RbZnSb (space group P-6m2) / GW (G₀W₀@HSE06) / calculated electronic band gap: 1.3 eV
Cu2CdSnSeSTe2 (space group Cm) / SCAN (remark: doubtful: it includes the strain energy of another functional's geometry) / formation energy per atom: -0.3 eV atom⁻¹
Sr4BrCl7 (space group Pm, no. 6) / PET-OMAD-S+D3(BJ) (machine-learned potential) / mean atomic volume: 28 Å^3/atom
rock-salt PbTe (space group Fm-3m), +2.25% uniaxial strain along [110] / DSH / calculated electronic band gap: 0.8 eV; vs experiment: unstrained PbTe (rock-salt, Fm-3m): band gap 0.3 eV
L10 CoPt, -2% uniaxial strain along [001] / r2SCAN meta-GGA (remark: without LO-TO splitting) / maximum zone-center phonon frequency (no LO-TO splitting): 215 cm-1
magnesium cadmium zinc telluride (Mg2CdZnTe4) (space group I-4, no. 82) / r²SCAN+D4 / mean atomic volume: 32 Å^3/atom
Pb4SnS4Se (space group R-3m, no. 166), +2% biaxial strain in the (0001) plane, other dimensions held / PET-MAD-S 1.6 (machine-learned potential) (remark: without LO-TO splitting) / maximum zone-center phonon frequency (no LO-TO splitting): 239 cm-1
tantalum oxide (Ta2O5) (space group Cmmm, no. 65), +1.5% shear strain between [001] and [100] / r²SCAN+D3(BJ) (remark: without LO-TO splitting) / maximum zone-center phonon frequency (no LO-TO splitting): 867 cm-1
scandium telluride (ScTe) (space group P63/mmc, no. 194), at 3 GPa / MS2 / calculated electronic band gap: 0.0 eV
CoCu5 intermetallic (space group Cmmm, no. 65) / vdW-DF2 / formation energy per atom: 0.1 eV atom⁻¹
aluminum scandium indium nitride (AlScIn2N4) (space group Cmmm, no. 65) / rVV10 (remark: doubtful) / directional harmonic mean hole mass ⟨1/m_h*⟩⁻¹: 0.465 mₑ
CdI2-type SiS2 (space group P-3m1, no. 164), at 3 GPa / r²SCAN+D3(BJ) (remark: without LO-TO splitting) / maximum zone-center phonon frequency (no LO-TO splitting): 586 cm-1; vs experiment: SiS2 (bulk chain structure of edge-sharing tetrahedra, Ibam) at ambient pressure: highest zone-centre phonon 630 cm⁻¹ (Raman)